## SnIrFeMo (R3m)
DFT (r2SCAN) results
formation enthalpy: 0.08 eV/atom

## SnHf2S5Te (P3m1)
rev-vdW-DF2 results
atomic volume: 23.5 Å³/atom

## InBiSe2Te (R-3m)
HSE06+D3 results
atomic volume: 29.3 Å³/atom

## Ti2Co3Zn (R-3m)
SevenNet-l3i5 (machine-learned potential) results
elastic tensor component C44: 46.87 GPa
Poisson's ratio (Hill): 0.353
polycrystalline longitudinal elastic wave velocity v_l: 6.138 km s⁻¹
speed of sound (shear waves, polycrystal): 2.923 km s⁻¹
Debye temperature from elastic constants: 417.8 K

## WIr3Co2 (C2/m)
DFT-PBEsol results
remark: doubtful
net magnetization: 0.36 μ_B/atom

## LiTaO3 (R-3c), +4.5% shear strain between [0001] and [1-100]
LAK results
computed band gap: 3.91 eV
lab value: unstrained LiTaO3 (R3c): band gap 4.71 eV (UV absorption edge)

## BiIn2Cu6Sb (P-6m2)
DFT (r2SCAN) results
electronic DOS in a window of about ±0.2 eV centered on the Fermi energy: 0.402 states/eV per atom

## rhombohedral P, uniaxial strain ∥ [1-100]: +1%
r2SCAN+D3(BJ) results
lattice parameter along the a axis: 3.462 angstrom
cell length c: 9.032 angstrom
density: 3.316 g cm⁻³
average nearest-neighbor distance: 2.281 angstrom
d_min(P–first shell): 2.281 angstrom
largest P–ligand distance in the first coordination shell: 2.309 angstrom
lab value: unstrained P (cubic P4, I-43m): density 1820 kg/m³, or 1.82 g/cm³ (298 K)

## HgLi2SiS3Se (Cc)
PBEsol+D3(BJ) results
computed band gap: 1.48 eV

## BaSr3O4 (Cmmm)
DFT-PBEsol results
remark: doubtful
electron band mass: 0.51 m₀

## ReHfS2Se2 (P-3m1)
rVV10 results
electronic DOS in a window of about ±0.2 eV centered on the Fermi energy: 0.660 states/eV per atom
DOS spin polarization near E_F: 67.19 %
Voigt–Reuss–Hill shear modulus: 18.39 GPa
Young's modulus (Voigt–Reuss–Hill average): 47.66 GPa
elastic tensor component C11: 85.77 GPa
elastic tensor component C12: 43.71 GPa

## SiGe7 (Cm)
hybrid DFT (HSE06) results
computed band gap: 0.54 eV